DFT-PBEsol run on Cd4TeSe3 (Cm) finished: speed of sound (shear waves, polycrystal) = 1.580 km/s, elastic Debye temperature θD = 171.2 K
DFT-PBEsol run on ordered ZnSe₀.₇₅S₀.₂₅ (P4̄3m) finished: speed of sound (shear waves, polycrystal) = 2.409 km/s, elastic Debye temperature θD = 288.2 K
DFT-PBEsol run on Na4H3I (Pm-3m) finished: speed of sound (shear waves, polycrystal) = 2.430 km/s, elastic Debye temperature θD = 284.9 K
PET-OMAD-S (machine-learned potential) run on Cd4TeS3 (P-43m) finished: speed of sound (shear waves, polycrystal) = 1.746 km/s, elastic Debye temperature θD = 195.4 K
PET-OMAD-S (machine-learned potential) run on Hf3TiNi4Sn4 (P-43m) finished: speed of sound (shear waves, polycrystal) = 2.645 km/s, elastic Debye temperature θD = 333.8 K
DFT-PBEsol run on GaInN2 (I-42d) finished: speed of sound (shear waves, polycrystal) = 3.369 km/s, elastic Debye temperature θD = 472.9 K
DFT-PBEsol run on CdS (P6₃/mmc) finished: speed of sound (shear waves, polycrystal) = 1.656 km/s, elastic Debye temperature θD = 205.6 K [lab value: CdS (P63mc): transverse speed of sound 1.8 km/s (300 K), Debye temperature 219 K]
DFT-PBEsol run on ordered Zn₀.₇₅Hg₀.₂₅S (P4̄3m) finished: speed of sound (shear waves, polycrystal) = 2.284 km/s, elastic Debye temperature θD = 278.0 K
DFT-PBEsol run on ordered Cd₀.₇₅Hg₀.₂₅S (P4̄3m) finished: speed of sound (shear waves, polycrystal) = 1.750 km/s, elastic Debye temperature θD = 201.0 K
PET-OMAD-S (machine-learned potential) run on Hf₃NbC₄ (Pm3̄m) finished: speed of sound (shear waves, polycrystal) = 3.735 km/s, elastic Debye temperature θD = 539.6 K
DFT-PBEsol run on Ru₃Rh (Pm3̄m) finished: speed of sound (shear waves, polycrystal) = 4.183 km/s, elastic Debye temperature θD = 581.0 K
PET-OMAD-S (machine-learned potential) run on In₂PN (P4̄m2) finished: speed of sound (shear waves, polycrystal) = 2.634 km/s, elastic Debye temperature θD = 323.0 K
DFT-PBE run on La₆AlInN₂ (Fm3̄m) finished: speed of sound (shear waves, polycrystal) = 2.624 km/s, elastic Debye temperature θD = 289.0 K
PET-OMAD-S (machine-learned potential) run on ordered CdTe₀.₅Se₀.₅ (P4̄m2) finished: speed of sound (shear waves, polycrystal) = 1.540 km/s, elastic Debye temperature θD = 164.2 K
DFT-PBEsol run on Al2Cu (Immm) finished: speed of sound (shear waves, polycrystal) = 2.653 km/s, elastic Debye temperature θD = 367.3 K [lab value: Al2Cu (I4/mcm): Debye temperature 402 K (single crystal, from elastic constants, pulse-echo-overlap elastic constants at 4.2 K)]
PET-OMAD-S (machine-learned potential) run on ordered Cs₀.₂₅K₀.₇₅Cl (Pm3̄m) finished: speed of sound (shear waves, polycrystal) = 1.900 km/s, elastic Debye temperature θD = 195.0 K